Computed values

PBEsol gives LiNiRhSb (space group P4/nmm, no. 129) an enthalpy of formation of -0.4 eV per atom.
r²SCAN predicts that BaB3N3F2 (space group P-3, no. 147) has an enthalpy of formation of -2.3 eV per atom.
Experiment gives CaMnO3 (Pnma) a formation enthalpy of -1238 kJ/mol (powder). r2SCAN+U predicts that calcium manganite (CaMnO3) (space group R-3, no. 148) has an enthalpy of formation of -2.5 eV per atom.
r²SCAN predicts that Y4Si3H4Br4F10 (space group C2/m, no. 12) has an enthalpy of formation of -2.7 eV per atom.
r²SCAN gives Na11LiAl4F24 (space group R-3) an enthalpy of formation of -3.4 eV per atom.
r²SCAN gives HgGe6SiSbAs (space group Imm2, no. 44) an enthalpy of formation of 0.1 eV per atom.
r²SCAN predicts that Ni2Al2O7 (space group C2/m, no. 12) has an enthalpy of formation of -2.0 eV per atom.
HSE06+D3 gives Zn2AsBr (space group I-42d, no. 122) an enthalpy of formation of -0.4 eV per atom.